Li2Sr12Mn4Ru3O27 [P3] by r²SCAN+U => net moment 0.0 μB/atom
Ti2NiGe2 [P63/mmc] by r²SCAN => net moment 0.0 μB/atom
Co₂N [P-4m2, tetragonal] by r²SCAN => net moment 1.0 μB/atom
Ti₃VRu₈Ge₄ [Pm-3m, cubic] by r²SCAN (remark: the magnetic order is undecided) => net moment 0.0 μB/atom
KNaTc₂O₆ [Fm-3m, cubic] by r²SCAN => net moment 0.0 μB/atom
Mn5GeB2 [I4/mcm] by r²SCAN => net moment 1.3 μB/atom
Cu₃ZrO₅ [P2₁, monoclinic] by r²SCAN => net moment 0.0 μB/atom
Mn₂FeSbO₆ [R3, rhombohedral] by r²SCAN+U => net moment 0.5 μB/atom; vs observed: Mn2FeSbO6 (ilmenite-type, Fe/Sb disordered, R-3): saturation moment per atom = 0.435 μB (ceramic, 10 K, SQUID magnetometry)
Li2MnNb2O5 [R3m] by HSE => net moment 0.0 μB/atom
Zn₂Al₂O₅ [I2₁2₁2₁, orthorhombic] by r²SCAN => net moment 0.0 μB/atom
SbTe₅ [P2/m, monoclinic] by optB86b-vdW => net moment 0.0 μB/atom
MgCo2O3 [P4/mmm] by r²SCAN+U => net moment 0.0 μB/atom
AgC₂Sb [P1, triclinic] by r²SCAN+rVV10 => net moment 0.0 μB/atom
LaGa₃O₆ [Pna2₁, orthorhombic] by r²SCAN => net moment 0.0 μB/atom
Ga₂N [P2₁, monoclinic] by r²SCAN => net moment 0.0 μB/atom
BaZnSnSe₄ [I-4, tetragonal] by r²SCAN => net moment 0.0 μB/atom
Sn₃Se₅ [R-3m, rhombohedral] by r²SCAN+rVV10 => net moment 0.0 μB/atom
AgCuZr₂N₂S₂ [Pm, monoclinic] by r²SCAN => net moment 0.0 μB/atom
Cu3AlO6 [C2/m] by r²SCAN+U => net moment 0.0 μB/atom
CaPd₂O₂(SeO₄) [P-1, triclinic] by r²SCAN => net moment 0.0 μB/atom
BiGaTiS5 [Pnma] by r²SCAN+rVV10 => net moment 0.0 μB/atom
Mn₂MoO₆ [Pnma, orthorhombic] by r²SCAN+U => net moment 0.0 μB/atom
In₂HfO₅ [C2/c, monoclinic] by r²SCAN => net moment 0.0 μB/atom
Cu2SnTaTe5 [P63mc] by r²SCAN+rVV10 (remark: the magnetic order is undecided) => net moment 0.0 μB/atom